MACE-MPA-0 (machine-learned potential) run on NiCu6Al7 [P2/m] (remark: doubtful: it relaxed to a cell whose proportions differ from the given one's by over 8%) finished: lowest ω_opt(Γ) (< 0 if imaginary) = 38.89 1/cm
HSE06+D3 run on CO2 [P42/mnm], at 1.5 GPa (remark: doubtful: two programs disagree under rVV10) finished: directionally averaged hole effective mass (harmonic mean) = 2.655 mₑ
MACE-MPA-0 (machine-learned potential) run on Co3Ni [#194], -0.8% strain applied along the [1-100] axis finished: volume = 10.9 Å^3/atom
SevenNet-l3i5+D3(BJ) (machine-learned potential) run on nevskite (bismuth monoselenide) [#164], -0.75% strain applied along the [1-100] axis finished: E(ε) − E(0) = 0.154 meV per atom, longitudinal stress in uniaxial tension (+) or compression (−) = -0.223 GPa
DFT-PBEsol run on lanthanum zirconate [#12] finished: bulk modulus K = 99 GPa [measured: La2Zr2O7 (Fd-3m): bulk modulus 168 GPa (powder, synchrotron XRD in a diamond anvil cell)]
GW (G0W0@HSE06) run on Ga2Se2Te [#109], +1.5% (001) biaxial strain finished: calculated E_gap = 3.24 eV
mBEEF run on BaMn2NP [#63], at 10 GPa (remark: not the ground state; doubtful: the result may owe much to the strain of another method's geometry) finished: largest atomic spin magnetic moment = 2.193 μ_B
HLE17 run on ordered Mg0.25Hg0.25Zn0.5S [#121] finished: calculated E_g (direct) = 2.532 eV
DFT-PBEsol run on RuB [P-6m2], at 6 GPa finished: R(589 nm) = 44.54 %, real part of the complex refractive index at 589 nm = 3.620, optical constant k at λ = 589 nm = 2.183, real part of the complex refractive index at 193 nm = 2.354, optical constant k at λ = 193 nm = 2.037
MS0 run on FeNb2S6 [#8] (remark: doubtful) finished: conduction-band effective mass = 0.51 mₑ
hybrid DFT (HSE06) run on Ti5In4Ga [P4/mmm] (remark: doubtful: it includes the strain energy of another functional's geometry) finished: E_f = -0.29 eV per atom
DFT (r2SCAN) run on CaCo2Sn2 [I4/mmm] finished: E_f = -0.09 eV per atom
DFT (r2SCAN) run on V2FePt9 [#123] finished: v_t (polycrystal) = 2.439 km/s, Debye temperature from elastic constants = 331.4 K
PBEsol+DMFT run on TiPtIn [#194] finished: long-time d-shell moment in the paramagnet (maximum over sites) = 0.276 μ_B, maximum instantaneous local moment of a d shell = 1.648 μ_B, QP mass enhancement = 1.245
DFT (r2SCAN) run on Li2AgTaSeS3 [#9] (remark: doubtful: it includes the strain energy of another functional's geometry) finished: energy per atom referenced to the Cm-ordered phase with 100% unlike pairs = 166.2 meV per atom
hybrid DFT (HSE06) run on HfMgTi2P2 [I4mm] finished: calculated E_gap = 0.00 eV
LAK run on Tl3AsS3 [#160] finished: volume = 30.2 Å^3/atom [measured: volume 26.41 Å³/atom (diffraction)]
OFR2 run on Fe7Co [Fm-3m] finished: net magnetization = 2.51 Bohr magnetons per atom
HSE06+D3(BJ) run on C10H10Cl4N2Pt [#12], at 1.5 GPa finished: conduction-band effective mass = 2.18 mₑ
LAK run on post-aragonite barium carbonate (remark: doubtful) finished: conduction-band effective mass = 1.61 mₑ
SCAN run on TaV2N3 [#155] finished: DOS within ~0.2 eV of E_F = 0.081 states/eV per atom
DFT-PBEsol run on Mg3PtAg2 [#123] finished: volume = 16.9 Å^3/atom
DFT (r2SCAN) run on Sr2SnPtO6 [#225] finished: median optical transition energy = 6.753 eV
MS2 run on ZrTi6C2N5 [Cm] (remark: doubtful: it includes the strain energy of another functional's geometry) finished: E_f = -1.58 eV per atom
evGW0@PBEsol run on GeH4 [P212121] finished: calculated E_g (direct) = 9.167 eV
hybrid DFT (HSE06) run on orthorhombic strontium stannate [#62] finished: volume = 13.2 Å^3/atom [measured: volume 13.07 Å³/atom (diffraction)]
rMS-RPBEl run on Sn2SeTe, sheet (remark: doubtful) finished: conduction-band effective mass = 0.09 mₑ
MEAM (force field) run on FePt5 [#12] finished: volume = 14.5 Å^3/atom
DFT (r2SCAN) run on Ba4CuAgAu2O8 [#139], at 2.5 GPa finished: volume = 17.0 Å^3/atom
PET-OMat-S (machine-learned potential) run on Au5Ag [#189] finished: single-crystal elastic constant C44 = 19.84 GPa, Poisson's ratio ν_H in the Hill approximation = 0.427, longitudinal sound velocity v_l (polycrystalline) = 3.011 km/s, v_t (polycrystal) = 1.071 km/s, Debye temperature from elastic constants = 138.4 K
DFT (LDA) run on TiSnPtSe6 [#146], cell parameters taken from TiSnPtS6 finished: DOS within ~0.2 eV of E_F = 0.260 states/eV per atom
hybrid DFT (HSE06) run on RaAs2O6 [P-31m] finished: calculated E_g (direct) = 5.529 eV